Calculated properties

[PBEsol] Zr3N4 in I-43d: volume = 15.6 A^3/atom
[TPSS] CaSi in F-43m: mean density of states in a window of roughly ±0.2 eV centred on EF = 3.220 states/eV per atom, mean Fermi velocity ⟨vF⟩ = 1.358 10⁵ m/s
[rVV10] Sc3AlN4 in R-3m (remark: doubtful: it includes the strain energy of another functional's geometry): formation energy from the elements = -1.79 eV atom⁻¹
[Tersoff (force field)] 10H-SiC in P3m1, +1.2% uniaxial strain along [1-100]: volume = 10.4 A^3/atom [experimental value: unstrained SiC (P3m1): volume 10.34 Å³/atom (diffraction)]
[EAM (force field)] L12 MgAg3, +1.5% (001) biaxial strain: lowest ω_opt(Γ) (< 0 if imaginary) = 93.82 cm⁻¹
[LDA] CuHfN2 in P3m1, -3% uniaxial strain along [0001] (remark: doubtful): uniaxial stress (tension positive) = -9.545 GPa
[PBEsol] W3MoSi8 in C2/m, at p = 4 GPa: longest W–X distance (X = first-shell neighbor) = 2.607 Å, relative volume variation = -1.673 %
[PBE] SrTiO3 in Amm2: a = 3.932 Å, unit-cell edge length b = 5.592 Å, c lattice constant = 5.610 Å, ρ = 4.940 g/cm³, mean NN distance = 2.065 Å [experimental value: SrTiO3 (cubic, Pm-3m): density 5.116 g/cm³ (single crystal, 293 K)]
[rev-vdW-DF2] GeGa2Te4 in R-3m, at p = 3 GPa: mean density of states in a window of roughly ±0.2 eV centred on EF = 0.541 states/eV per atom
[PBEsol] CuSn3 in C2/m, at p = 2 GPa: a = 6.752 Å, unit-cell edge length b = 3.217 Å, c lattice constant = 8.202 Å, ρ = 7.908 g/cm³, mean NN distance = 2.759 Å, min. Cu–1NN distance = 2.662 Å
[HSE06] Ga5PAs4 in I-4m2: calculated minimum direct band gap = 1.274 eV [experimental value: GaP0.2As0.8 (alloy, F-43m): band gap 1.65 eV (300 K, direct, electroreflectance)]
[LDA+SOC] 1T-SnSe2 in P-3m1, -1% (0001) biaxial strain: volume = 24.5 A^3/atom [experimental value: unstrained SnSe2 (P-3m1): volume 25.74 Å³/atom (diffraction)]
[SevenNet-l3i5 (machine-learned potential)] Ba2Fe4S3Se3 in Amm2 (remark: without LO-TO splitting): highest optical phonon frequency at Γ = 384 cm⁻¹
[LDA] ZnCdGaAl3O8 in R3m, +1.5% biaxial strain in the (0001) plane, other dimensions held: harmonic mean of the directional hole effective masses = 1.607 m₀
[r2SCAN] h-BN, -0.75% (0001) biaxial strain (remark: doubtful): harmonic mean of the directional hole effective masses = 0.971 m₀
[r2SCAN] TaGe in F-43m: volume = 24.6 A^3/atom